Simulation summary

Formula, Symmetry, Case, Method, Remark, Result, experiment
Sn2SbBr, P-6m2, -, r2SCAN meta-GGA, -, volume 32.1 Å^3/atom, -
monoclinic Si₁₁Sn, Cm, +3% biaxial strain parallel to (001), DFT (PBEsol), -, lattice parameter a 20.91 angstrom; lattice constant b 4.022 angstrom; c lattice constant 6.676 angstrom; calculated density 2.709 g/cm³; average nearest-neighbor distance 2.389 angstrom; shortest Sn–neighbor distance in the first coordination shell 2.523 angstrom, -
Zr3Au4, R-3, -, SevenNet-0 (machine-learned potential), -, lowest q = 0 optical phonon frequency ν_opt (minus sign if imaginary) 12.32 cm^-1, -
IPW, -, "atomically thin sheet, in the WPBr lattice", DFT (PBEsol), -, average nearest-neighbor distance 2.544 angstrom; thickness excluding van der Waals radii 3.630 angstrom; mean distance between the iodine site and the 3 closest atoms 2.754 angstrom, -
rhombohedral Mn₃O₆Se, R3̄, in the Mn₃TeO₆ lattice, DFT (PBE), -, calculated Eg 0.00 eV, -
ZrSiC2, P63mc, -, DFT (PBE), -, conduction-band effective mass 0.24 m₀, -
rhombohedral N₇Ti₄V₂Zr, R3m, "ε_biax = +2% in the (0001) plane, all other strains zero", DFT (PBE), doubtful, E(ε) − E(0) 15.09 meV/atom, -
monoclinic ordered ZnSe₀.₇₅Te₀.₂₅, Cm, -, DFT (PBE), -, shortest Te–neighbor distance in the first coordination shell 2.619 angstrom; first-shell Te bond distance (max.) 2.652 angstrom, -
rhombohedral LiNbO₃, R3c, +1.5% biaxial strain parallel to (0001), HSE06 hybrid DFT, -, "calculated direct gap Eg,dir 4.896 eV", "unstrained LiNbO3 (R3c): smallest direct gap 3.9 eV (single crystal, 298 K, direct transition)"
trigonal AsIn₃PSb, P3m1, -, DFT-LDA, -, compression modulus 57 GPa, -
monoclinic Mg₄O₈SiZr, C2/m, -, DFT (PBE), -, lowest q = 0 optical phonon frequency ν_opt (minus sign if imaginary) 105.5 cm^-1; average high-frequency dielectric constant 3.436; directionally averaged long-wavelength refractive index 1.854, -
monoclinic CoO₃Tl₄, C2/c, -, r2SCAN meta-GGA, -, net magnetic moment μ 0.00 μB per atom, -
HfZrNb2S8, C2/m, -, r2SCAN meta-GGA, -, formation energy from the elements -1.47 eV/atom, -
TaSiC2, P3m1, -, r2SCAN meta-GGA, without LO-TO splitting, highest Γ-point phonon frequency 798 cm^-1, -
hexagonal Ge₆Mn₃Ta₃Y, P6mm, -, PET-OMat-S (machine-learned potential), -, C44 76.73 GPa; Poisson's ratio νH in the Hill approximation 0.237; longitudinal wave speed cL in a polycrystal 4.968 km/s; polycrystalline shear wave velocity 2.916 km/s; Debye temperature ΘD from the average sound velocity 375.8 K, -
orthorhombic InS₂ScTe, Imm2, -, DFT (PBE), -, lattice parameter a 7.670 angstrom; lattice constant b 7.885 angstrom; c lattice constant 11.15 angstrom; calculated density 3.462 g/cm³; average nearest-neighbor distance 2.541 angstrom, -
tetragonal ordered Cd₀.₅Hg₀.₅S, P4/mmm, -, DFT (PBE), -, electronic density of states near the Fermi level (within about 0.2 eV) 0.244 states/eV per atom; Fermi velocity averaged over the Fermi surface 4.876 10⁵ m/s, -
B1 BaO, -, P = 4 GPa, PET-MAD-S 1.6+D3(BJ) (machine-learned potential), -, volume 20.0 Å^3/atom, -
trigonal HfPdTe₄, P3̄m1, -, r2SCAN+rVV10, -, calculated Eg 0.00 eV, -
PdSe2, Pa-3, -, HSEsol, -, calculated Eg 0.00 eV, "PdSe2 (orthorhombic, Pbca): band gap 0.4 eV (polycrystal, thermal gap, p-type)"
cubic O₃SnSr, -, -1% strain applied along the [111] axis, PET-OMat-S+D3(BJ) (machine-learned potential), -, volume 13.6 Å^3/atom, unstrained O3SnSr (Pnma): volume 13.13 Å³/atom (diffraction)
Se₂W, -, "atomically thin sheet, in the WS₂ lattice", HSE06@PBE, -, calculated Eg 1.92 eV, -
monoclinic AlGaS₆Sc₂, Cm, -, optB88-vdW, -, conduction-band effective mass 0.40 m₀, -
monoclinic N₈Nb₇Zr, P2/m, -, DFT (PBEsol), -, calculated Eg 0.00 eV, -
monoclinic Ge₂LaO₆Ta, C2/m, -, MACE-MPA-0 (machine-learned potential), -, compression modulus 82 GPa, -
trigonal AsK₂SbSn₂, P3m1, -, DFT (PBE), doubtful: the gap is so narrow that the bands may be inverted, conduction-band effective mass 0.60 m₀, -
h-MgO, P63/mmc, -, DFT (PBEsol), -, energy difference ΔE vs. the rock salt (B1) structure 64.74 meV/atom, -
C11b Si₂W, -, "-2.25% [100] uniaxial strain, lateral dimensions fixed", DFT (PBEsol), -, calculated Eg 0.00 eV, "Si2W (hexagonal, P6222): band gap 0.4 eV (film, resistivity vs temperature)"
monoclinic CdCu₄Se₈Si₂Zn, Pm, -, HSE06 hybrid DFT, -, "calculated direct gap Eg,dir 1.637 eV", -
trigonal ordered Sn₀.₅Si₀.₁₂₅Ge₀.₃₇₅, P3m1, +3% biaxial strain parallel to (0001), DFT-LDA, -, volume 28.2 Å^3/atom, -
monoclinic Al₅CoCu, Cm, +1% biaxial strain parallel to (010), DFT-LDA, -, calculated Eg 0.00 eV, -
hexagonal As₄Co₃Rh₃V, P6̄m2, -, DFT (PBE), -, volume 14.1 Å^3/atom, -